Computed values

At the r2SCAN level, Cu₂MgIn₂S₅ (C222₁, #20) shows a K0 of 70 GPa.
According to r²SCAN+U, Cu₂FeO₂(BO₃) (P2₁/c, #14) has a K0 of 152 GPa.
At the r²SCAN+rVV10 level, NbTe4 (P4/mcc) shows a K0 of 42 GPa.
At the r2SCAN level, K₆MgH₈ (Fm3̄m, #225) shows a K0 of 17 GPa.
At the r2SCAN level, Th₂C (R3̄m, #166) (no spin) shows a K0 of 61 GPa.
At the r²SCAN+rVV10 level, Sr4CaCl10 (Immm) shows a K0 of 41 GPa.
At the r²SCAN+rVV10 level, CdIn₄As₄Se (R3m, #160) shows a K0 of 59 GPa.
According to PBEsol, Pt₅InSi (P4/mmm, #123) has a K0 of 228 GPa.
At the r2SCAN level, ZrSi₂O₆ (C2/c, #15) shows a K0 of 100 GPa.
According to r2SCAN, ordered CaSe₀.₂₅S₀.₇₅ (Pm3̄m, #221) has a K0 of 59 GPa.
According to r2SCAN, SrNiSi₃ (I4mm, #107) has a K0 of 97 GPa.
At the r2SCAN level, Sc₃Ga₅O₁₂ (Ia3̄d, #230) shows a K0 of 181 GPa.
According to r²SCAN+rVV10, CdZn₂O₃ (Imm2, #44) has a K0 of 138 GPa.
According to r2SCAN, Ca₂FePdO₆ (P2₁/c, #14) has a K0 of 172 GPa.
At the r2SCAN level, Li4Sr3Ge2N6 (C2/m) shows a K0 of 92 GPa.
According to r2SCAN, La₃Ni₂In₇ (Cmmm, #65) has a K0 of 68 GPa.
At the r2SCAN level, Ti₃WMo₂B₄ (Amm2, #38) shows a K0 of 259 GPa.
According to r²SCAN+rVV10, Rb₃HTe (Pm3̄m, #221) has a K0 of 16 GPa.
According to r2SCAN, Li3ScCl6 (C2) has a K0 of 21 GPa.
At the r2SCAN level, β-DyAl₃ (R3̄m, #166) shows a K0 of 82 GPa.
At the r2SCAN level, β-boron oxide shows a K0 of 174 GPa. Experimentally, B2O3 (Cmc21) has a bulk modulus of 169.9 GPa (XRD equation of state).
According to r2SCAN, Co2C (Pnnm) has a K0 of 246 GPa.
At the r2SCAN level, YCr(BO₃)₂ (R3̄, #148) shows a K0 of 177 GPa.
At the r2SCAN level, Sc₃Ni₂Zn₃ (Cmcm, #63) shows a K0 of 100 GPa.
According to r2SCAN, MgPt₂Si₂ (C2/m, #12) has a K0 of 147 GPa.
According to r²SCAN+D4, C6N4 (P21/c) has a K0 of 9 GPa.
According to r2SCAN, Zr₂N (P4₂/mnm, #136) has a K0 of 184 GPa.
According to r2SCAN, Sc₃As₂ (Pnma, #62) has a K0 of 91 GPa.
According to r2SCAN, LaCuOS (P4/nmm) has a K0 of 101 GPa.
According to r2SCAN, Hf3InC (Pm-3m) has a K0 of 152 GPa.
At the r²SCAN+U level, TbMnO₄ (I4₁/amd, #141) shows a K0 of 139 GPa.
According to r2SCAN, Ta₃NiB₃ (Cmcm, #63) has a K0 of 293 GPa.